Computed values

Q: What does r2SCAN+rVV10 give for TlCa4GdTh3Br23 (space group Pm) (remark: the magnetic order is undecided)?
A: The magnetization M is 0.25 μB per atom.

Task: estimate the HSEsol result for Cs₁₆Ag₇Bi₈InBr₄₈ (space group I4/m).
Answer: magnetization M 0.00 μB per atom

Task: estimate the DFT-r2SCAN result for Ca₂PdC₆ (space group P3̄m1).
Answer: weighted surface energy of the Wulff shape 0.71 J m-2, percentage of total facet area from the dominant form in the equilibrium morphology 58 %, ECS flatness 4.5, elongation of the equilibrium crystal habit 1, sphericity Ψ of the equilibrium particle shape 0.65 and formation energy of a 5-nanometer particle -0.082 eV per atom

Q: What does DFT-r2SCAN give for Cu₅Au₃Te (space group P4/nmm)?
A: The bulk modulus K is 119 GPa.

Task: estimate the DFT-PBEsol result for the (1 1 0) surface of Nb₄Pt₄In₃Ga (space group P4̄3m).
Answer: E_surf 2.09 J m-2

Task: estimate the DFT-r2SCAN result for SrNdGaO₄ (space group Cmcm).
Answer: energy separation between the CBM and the opposite-spin conduction band edge 0.00 eV, splitting between the lowest and next conduction bands at the conduction band minimum 1.01 eV, closest approach in energy of the top valence band to the next lower band around the VBM 0.00 eV, minimum eigenvalue of the hole effective-mass tensor 1.67 m_e, hole effective mass in the heaviest direction 5.06 m_e and depth of the highest opposite-spin valence state below the valence band maximum 0.00 eV

Task: estimate the r2SCAN+U, at the ground state's structure result for takedaite (Ca₃(BO₃)₂).
Answer: estimated depth of the Ce³⁺ 5d level below the conduction band edge 1.33 eV

Q: What does DFT-r2SCAN give for Y₇Cu₁₆Sc₈GaTe₃₂ (space group Cm)?
A: The formation energy from the elements is -0.92 eV per atom.

Q: What does r2SCAN+rVV10 give for the (101̄7) surface of anti-CdCl2-type Y₂C?
A: The E_surf is 1.14 J m-2.

Q: What does DFT-r2SCAN give for the (0 0 1) surface of ScHfN₂ (space group I4₁/amd)?
A: The E_surf is 1.59 J m-2.

Q: What does DFT-r2SCAN give for Cd₅Ga₆O₁₄ (space group Cmc2₁)?
A: The volumetric mass density is 6.07 g/cm3, the energy relative to competing phases is 39 meV/atom and the energy of cohesion is 4.21 eV per atom.

Q: What does RPBE give for the (1 0 0) surface of La₂Sc₂SnSiO (space group C2/m)?
A: The ΔE_N (RPBE) is -1.14 eV.

Q: What does DFT-r2SCAN give for HgSc₂HfS₆ (space group Imma)?
A: The formation energy from the elements is -1.68 eV per atom.

Task: estimate the DFT-r2SCAN result for Rh3Si (space group I4/mcm).
Answer: average volume per atom 13.3 A^3/atom

Task: estimate the DFT-HSE06 result for Mg₃Nb₄O₁₂F₂ (space group C2/c).
Answer: computed Eg (direct) 5.20 eV and computed band gap in the presence of spin-orbit coupling 5.19 eV

Task: estimate the DFT-r2SCAN result for ZrSnGe (space group Cmcm).
Answer: magnetization M 0.00 μB per atom

Task: estimate the DFT-r2SCAN result for the (112̄0) surface of Li₃Ti₃Ta₅Co₈Si₈ (space group R3m) (no spin).
Answer: E_surf 2.60 J m-2

Task: estimate the DFT-r2SCAN result for LiRh3O6 (space group Pnnm).
Answer: computed VBM–CBM gap 0.00 eV

Task: estimate the DFT-HSE06 result for ZnS (space group P6422).
Answer: computed VBM–CBM gap 2.74 eV
In experiments on ZnS (phase not stated), the band gap is 3.7 eV (0 K).

Task: estimate the DFT-r2SCAN result for the (3 3 1) surface of TaFeRu₂ (space group Fm3̄m).
Answer: E_surf 3.02 J m-2

Task: estimate the DFT-HSE06 result for Li2ZrO3 (space group Fddd).
Answer: computed VBM–CBM gap 5.84 eV
Experimentally, Li2ZrO3 (C2/c) has a smallest direct gap of 5.5 eV (powder, UV-vis diffuse reflectance).

Task: estimate the G0W0 with spin-orbit coupling result for Be₂₇PoS₂₆ (space group F4̄3m).
Answer: computed VBM–CBM gap 3.65 eV

Task: estimate the DFT-r2SCAN result for BaLaZn₂Si₂ (space group P3̄m1).
Answer: average vacancy-set energy 1.83 eV

Q: What does DFT-r2SCAN give for the (1 1 0) surface of Ag₄Ru₄O₁₃ (space group P2/c)?
A: The E_surf is 0.84 J m-2.